First-principles data

NNbO2Sr (Ima2)
functional: sX-LDA
calculated minimum vertical band gap: 1.088 eV
lab value: NNbO2Sr (alloy, I4/mcm): band gap 1.9 eV (optical absorption edge)